First-principles data

TiNi2Ga (P4/mmm) by PBEsol (remark: without LO-TO splitting) → highest-frequency Γ mode without LO–TO splitting 303 cm^-1
ZnCo$_2$Zr (Fm$\bar{3}$m, cubic) by r2SCAN (remark: without LO-TO splitting) → highest-frequency Γ mode without LO–TO splitting 245 cm^-1
ordered Rb$_{0.8}$Na$_{0.2}$H (R$\bar{3}$m, rhombohedral) by PET-MAD-S 1.6+D3(BJ) (machine-learned potential) (remark: without LO-TO splitting) → highest-frequency Γ mode without LO–TO splitting 801 cm^-1
BaPtZn2Sn (I4mm) by PBEsol (remark: without LO-TO splitting) → highest-frequency Γ mode without LO–TO splitting 172 cm^-1
Pb$_3$SnS$_3$Se (R3m, rhombohedral) by PBEsol (remark: without LO-TO splitting) → highest-frequency Γ mode without LO–TO splitting 227 cm^-1
Zr4TiZn (P4/mmm) by PET-OMat-S (machine-learned potential) (remark: without LO-TO splitting) → highest-frequency Γ mode without LO–TO splitting 202 cm^-1
CoMn (Pmma, orthorhombic), biaxial ε$_∥$ = +1%, (001) plane by HSEsol (remark: without LO-TO splitting) → highest-frequency Γ mode without LO–TO splitting 320 cm^-1
ordered Sn$_{0.6}$Ge$_{0.2}$Si$_{0.2}$ (R3m, rhombohedral) by PBEsol (remark: without LO-TO splitting) → highest-frequency Γ mode without LO–TO splitting 355 cm^-1
cubic Ba2RuGaO6 (Fm-3m, no. 225) by MACE-MPA-0 (machine-learned potential) (remark: not the ground state; without LO-TO splitting) → highest-frequency Γ mode without LO–TO splitting 663 cm^-1
In2Al2P3As (P-4m2) by LDA (remark: without LO-TO splitting) → highest-frequency Γ mode without LO–TO splitting 421 cm^-1
NbIr5 (Cmmm) by HSE06 (remark: without LO-TO splitting) → highest-frequency Γ mode without LO–TO splitting 242 cm^-1
TiGeO4 (I-4m2), -1.2% biaxial strain in the (110) plane by PBEsol (remark: without LO-TO splitting) → highest-frequency Γ mode without LO–TO splitting 751 cm^-1
ThNBr (P4/nmm, tetragonal), (001)-plane biaxial strain: -1.5%, cell clamped out of plane by PET-OMat-S (machine-learned potential) (remark: doubtful: it relaxed to a cell whose proportions differ from the given one's by over 8%; without LO-TO splitting) → highest-frequency Γ mode without LO–TO splitting 594 cm^-1
Ni$_3$Nb (Pmmn, orthorhombic), under uniaxial strain of +2% in the [010] direction by HSE06 (remark: without LO-TO splitting) → highest-frequency Γ mode without LO–TO splitting 259 cm^-1
Zn$_2$Cd$_3$Se$_2$Te$_3$ (Imm2, orthorhombic) by SevenNet-0 (machine-learned potential) (remark: without LO-TO splitting) → highest-frequency Γ mode without LO–TO splitting 178 cm^-1
BeGaAlTe4 (I-4), +1.6% biaxial strain in the (001) plane by HISS+SOC (remark: without LO-TO splitting) → highest-frequency Γ mode without LO–TO splitting 450 cm^-1
Cs2K2BeBi2 (R-3m) by PET-MAD-S 1.6 (machine-learned potential) (remark: without LO-TO splitting) → highest-frequency Γ mode without LO–TO splitting 672 cm^-1
MnPtNi$_2$ (P4/mmm, tetragonal), cell parameters taken from Ni$_2$PtPd by SOGGA (remark: without LO-TO splitting) → highest-frequency Γ mode without LO–TO splitting 250 cm^-1
Pd$_8$Te (I4/mmm, tetragonal), under uniaxial strain of +1% in the [001] direction by PBEsol (remark: without LO-TO splitting) → highest-frequency Γ mode without LO–TO splitting 193 cm^-1
Mg$_2$GeO$_4$ (Fd$\bar{3}$m, cubic), under uniaxial strain of +1.5% in the [001] direction by rigid-ion Morse (force field) (remark: without LO-TO splitting) → highest-frequency Γ mode without LO–TO splitting 873 cm^-1 [lab value: unstrained Mg2GeO4 (Fd-3m): highest zone-centre phonon = 777 cm⁻¹ (powder, Raman)]
Al$_4$AuAgCa$_6$ (I4/mmm, tetragonal), cell parameters taken from Ca$_6$AgAuIn$_4$ by PET-OMat-S (machine-learned potential) (remark: doubtful: it relaxed to a cell whose proportions differ from the given one's by over 8%; without LO-TO splitting) → highest-frequency Γ mode without LO–TO splitting 198 cm^-1
Mg$_3$Cd$_2$S$_3$Se$_2$ (R3m, rhombohedral) by PBEsol (remark: without LO-TO splitting) → highest-frequency Γ mode without LO–TO splitting 360 cm^-1
Cs2PbCl2At2 (I4/mmm), +2% uniaxial strain along [110] by r2SCAN (remark: without LO-TO splitting) → highest-frequency Γ mode without LO–TO splitting 106 cm^-1
Al2NP (Pmc21), at 4 GPa by r2SCAN (remark: without LO-TO splitting) → highest-frequency Γ mode without LO–TO splitting 701 cm^-1